Computed values

Task: estimate the PBEsol result for the (001) surface plane of tetragonal Pd₄Se [#114] (11.3-Å-thick slab).
Answer: density of states within about 0.2 eV of the Fermi level 0.636 states/eV per atom

Task: estimate the PBE result for rhombohedral Ti₄C₃N [#166].
Answer: density of states within about 0.4 eV of the Fermi level 0.213 states/eV per atom

Q: What does PBE+D4 give for trigonal InGa₃As₄ [#156] (remark: doubtful: it includes the strain energy of another functional's geometry)?
A: The energy of mixing from InAs and GaAs in the P63mc structure is 24.88 meV/atom.

Q: What does PBE+D3(BJ) give for Sb_Pb (4-fold site) in trigonal PbZnSSe [#156] (substituted fraction x = 1/8) (remark: doubtful: the moment doesn't fit the electron count, so bands are partly filled on this k-mesh)?
A: The net spin moment of the cell is 0.556 μB and the largest spin moment on one atom is 0.044 μB.

Q: What does GFN1-xTB (tight binding) give for trigonal Si₂CGe [#156]?
A: The density of states within about 0.4 eV of the Fermi level is 0.072 states/eV per atom.

Q: What does r2SCAN give for Pb substituting for Al (site 3 of 3) in GaAlAs2 [P3m1] (1 in 12)?
A: The lattice constant a is 4.024 Å, the lattice constant c is 19.89 Å, the mean distance from the doped site to its 4 nearest neighbours is 2.718 Å and the change in volume per atom is 1.849 %.

Q: What does revPBE+D3(BJ) give for β-GaS?
A: The computed smallest direct gap is 1.893 eV.
Measurements on it find a smallest direct gap of 3.05 eV.

Q: What does PBEsol give for the (010) surface of PtNiSi2 [Pmc21] (17.6 Å film) (remark: doubtful: it includes the strain energy of another functional's geometry)?
A: The surface energy is 2.5 J/m2.